Benchmark for C8H8Fe2N8O4S2 (P-1)

### Volume
| source | value | notes |
|---|---|---|
| HSE06+D3(BJ) | 12.41 Å³/atom | calculated |
| r2SCAN+D3(BJ) | 12.14 Å³/atom | calculated |
| rVV10 | 12.32 Å³/atom | calculated |
| PET-OMat-S+D3(BJ) (machine-learned potential) | 12.86 Å³/atom | calculated |
| experiment | 12.20 Å³/atom | 183 K, diffraction |